Pb$_2$TeSe (P4mm)
functional: HSE06 hybrid DFT
calculated band gap: 0.00 eV
lab value: PbSe0.5Te0.5 (alloy, Fm-3m): band gap = 0.3 eV (300 K, optical gap)

Sn$_2$CaTe$_3$ (Immm)
functional: HSE06 hybrid DFT
calculated band gap: 0.95 eV